Computed values

GGA-PBE gives marcasite-type RuP2 (Pnnm) a volume of 14.8 Å³/atom. As measured, it has a volume of 14.42 Å³/atom (diffraction). GGA-PBE predicts that Co₂HfSi₂ (I4/mmm) (at 4 GPa) has a density of states within about 0.2 eV of the Fermi level of 0.503 states/eV per atom. GGA-PBE gives karrooite (magnesium dititanate) (+1% biaxial strain in the (100) plane) (remark: doubtful) a mean electron mass of 1.82 m_e. PW91 predicts that AgInAsCl (I212121) (remark: doubtful: the gap is so narrow that the bands may be crossed or inverted) has a theoretical band gap of 0.12 eV. r²SCAN predicts that ordered CsCaCl₂.₅Br₀.₅ (Cmmm) has a mean electron mass of 0.70 m_e. rigid-ion Morse (force field) predicts that ordered Sr₀.₅Ca₀.₅SnO₃ (Fm3̄m) (at 5 GPa) has a volume of 12.8 Å³/atom. GGA-PBEsol gives monoclinic soda ash (-0.75% biaxial strain in the (001) plane) a mean electron mass of 0.62 m_e. GGA-PBEsol gives TiTaNb₂Co₈ (P3m1) a lattice constant a of 4.689 Å, a lattice constant c of 7.611 Å, a density of 10.15 g/cm³ and a mean distance to the nearest neighbour of 2.456 Å.